Simulation summary

- PdPt2Sb2 [R-3m]: DFT-r2SCAN unit cell dimension a 4.028 angstrom, lattice parameter c 21.29 angstrom, density 12.32 g/cc, average nearest-neighbour interatomic distance 2.653 angstrom, minimum first-shell distance around Sb 2.620 angstrom, longest Sb–X distance (X = first-shell neighbor) 2.813 angstrom
- Cu3As2O8 [P-1], -1.5% strain applied along the [100] axis: DFT-HSE06 (remark: not the ground state) unit cell dimension a 4.998 angstrom, unit-cell parameter b 5.639 angstrom, lattice parameter c 6.390 angstrom, density 4.901 g/cc, average nearest-neighbour interatomic distance 1.736 angstrom, minimum first-shell distance around As 1.656 angstrom; vs observed: unstrained Cu3As2O8 (lammerite, P21/c): density 5.18 g/cm³
- Pb4Cd2TeSSe4 [C2], under biaxial strain of +0.8% in the (100) plane: DFT-HSE06 unit cell dimension a 7.436 angstrom, unit-cell parameter b 12.89 angstrom, lattice parameter c 7.513 angstrom, density 7.546 g/cc, average nearest-neighbour interatomic distance 2.869 angstrom, minimum first-shell distance around Se 2.756 angstrom
- U2BiN2 [I4/mmm], under biaxial strain of +1.6% in the (001) plane: DFT-PBEsol unit cell dimension a 3.915 angstrom, lattice parameter c 12.12 angstrom, density 12.75 g/cc, average nearest-neighbour interatomic distance 2.470 angstrom, minimum first-shell distance around N 2.243 angstrom, longest N–X distance (X = first-shell neighbor) 2.243 angstrom; vs observed: unstrained U2BiN2 (I4/mmm): a = 3.929, c = 12.548 Å (diffraction)